{"compound": "Cd2HfSnO6", "space_group": "R3", "system": "using the Zn2HfSnO6 cell parameters", "method": "HSE06+D3(BJ)", "calculated band gap [eV]": 3.98}
{"compound": "GeC2O6", "space_group": "C222", "method": "DFT (r2SCAN)", "calculated band gap [eV]": 4.64}
{"compound": "ZrSe2 (zirconium(IV) selenide)", "space_group": "P42/nmc", "method": "SCAN", "calculated band gap [eV]": 0.81, "expt.": "ZrSe2 (P-3m1): band gap = 1.18 eV"}
{"compound": "B1 rubidium chloride", "system": "P = 6 GPa", "method": "HSE06@PBE", "calculated band gap [eV]": 6.97, "expt.": "RbCl (rocksalt, Fm-3m) at ambient pressure: band gap = 8.2 eV (80 K, direct, Γ15(3/2)-Γ1 interband threshold, optical absorption)"}
{"compound": "LaBiRu2O6", "space_group": "R32", "system": "P = 7.5 GPa", "method": "LAK", "calculated band gap [eV]": 0.00}
{"compound": "ordered Cd0.5Hg0.5S0.5Te0.5", "space_group": "Pmm2", "system": "biaxial ε_∥ = +1%, (001) plane", "method": "DFT (PBEsol)", "calculated band gap [eV]": 0.00}
{"compound": "ferroelectric orthorhombic zirconium(IV) oxide", "method": "TASK", "calculated band gap [eV]": 5.03, "expt.": "ZrO2 (phase not stated): band gap = 6.0 eV (298 K)"}
{"compound": "InScAlN3", "space_group": "P3m1", "system": "using the InGaAlN3 cell parameters", "method": "PBE0", "calculated band gap [eV]": 3.29}
{"compound": "ordered GaTe0.25Se0.5S0.25", "space_group": "R3m", "system": "biaxial ε_∥ = +1.2%, (0001) plane", "method": "PBE+D3", "calculated band gap [eV]": 0.43}
{"compound": "W2Mo2S3Te5", "space_group": "Pm", "system": "-3.6% biaxial strain in the (001) plane", "method": "rev-vdW-DF2", "remark": "doubtful: the gap is so narrow that the bands may be crossed or inverted", "calculated band gap [eV]": 0.04}
{"compound": "GeO2 (germanium(IV) oxide)", "space_group": "P6422", "system": "using the TiO2 cell parameters", "method": "AM05+U", "calculated band gap [eV]": 0.86, "expt.": "unstrained GeO2 (rutile, P42/mnm): band gap = 4.68 eV (10 K, optical absorption)"}
{"compound": "TiNiSi4", "space_group": "R-3m", "system": "+0.5% uniaxial deformation along [11-20]", "method": "DFT (PBEsol)", "calculated band gap [eV]": 0.00}
{"compound": "NaCu3O2", "space_group": "R-3m", "system": "P = 5 GPa", "method": "hybrid DFT (HSE06)", "calculated band gap [eV]": 2.80}
{"compound": "fluorite TiO2", "space_group": "Fm-3m", "method": "GFN1-xTB (tight binding)", "calculated band gap [eV]": 0.44, "expt.": "TiO2 (tetragonal): band gap = 3.05 eV"}
{"compound": "Li2FeO3", "space_group": "C2/m", "system": "+2% biaxial strain in the (001) plane", "method": "DFT (PBEsol)", "calculated band gap [eV]": 0.00}
{"compound": "LiSc2Ga2", "space_group": "P4/mbm", "system": "biaxial ε_∥ = -1.2%, (100) plane", "method": "DFT (r2SCAN)", "calculated band gap [eV]": 0.00}
{"compound": "FeCl2", "system": "sheet", "method": "rVV10", "calculated band gap [eV]": 0.00}
{"compound": "GeZrO3", "space_group": "Pm-3m", "system": "using the SnZrO3 cell parameters", "method": "PBE0", "calculated band gap [eV]": 3.14}
{"compound": "InBa2NbO6", "space_group": "P4/mmm", "method": "HSE06@PBE", "calculated band gap [eV]": 1.99}
{"compound": "RuNiGaAl", "space_group": "P4mm", "method": "DFT (PBEsol)", "calculated band gap [eV]": 0.00}
{"compound": "Fe3Ni", "space_group": "Pm-3m", "system": "using the Fe3Pd cell parameters", "method": "WC", "calculated band gap [eV]": 0.00}
{"compound": "Na2PtH6", "space_group": "Fm-3m", "system": "+1% biaxial strain in the (001) plane", "method": "rVV10", "calculated band gap [eV]": 3.36}
{"compound": "ordered Sn0.25Si0.75O2", "space_group": "Immm", "method": "hybrid DFT (HSE06)", "calculated band gap [eV]": 5.71}
{"compound": "GaAl2Sb3", "space_group": "I-4m2", "system": "-1% uniaxial deformation along [001]", "method": "PBE0", "calculated band gap [eV]": 1.97}
{"compound": "ordered Si0.5Sn0.5", "space_group": "P3m1", "method": "rSCAN", "calculated band gap [eV]": 0.00}
{"compound": "ZnIn2Se4", "space_group": "Fmm2", "method": "DFT (PBE)", "calculated band gap [eV]": 0.91, "expt.": "ZnIn2Se4 (defect chalcopyrite, I-4): band gap = 1.82 eV (photoelectric)"}
{"compound": "Nb3As", "space_group": "Pm-3n", "system": "+1.12% [001]/[110] shear strain", "method": "DFT (PBE)", "calculated band gap [eV]": 0.00, "expt.": "unstrained Nb3As (Ti3P type, P42/n): band gap = 0 eV (a metal, no gap)"}
{"compound": "wurtzite InAs", "space_group": "P63mc", "method": "hybrid DFT (HSE06)", "calculated band gap [eV]": 0.54, "expt.": "InAs (wurtzite, P63mc): band gap = 0.44 eV (nanostructure, 300 K, polarized photocurrent spectroscopy)"}
{"compound": "ordered Ba0.5Sr0.5ZrO3", "space_group": "P4/mmm", "method": "PBE0@PBE", "calculated band gap [eV]": 5.84}
{"compound": "ordered Hf0.5Zr0.5SeTe", "space_group": "P2/m", "system": "-2.4% uniaxial deformation along [001]", "method": "revTPSS", "calculated band gap [eV]": 0.00}
{"compound": "ZrVRe", "space_group": "Imma", "method": "DFT (r2SCAN)", "calculated band gap [eV]": 0.00}
{"compound": "Ba2ScTaO6", "space_group": "Pmm2", "method": "DFT (PBEsol)", "calculated band gap [eV]": 1.15, "expt.": "Ba2ScTaO6 (Fm-3m): band gap = 4.66 eV (powder, diffuse reflectance)"}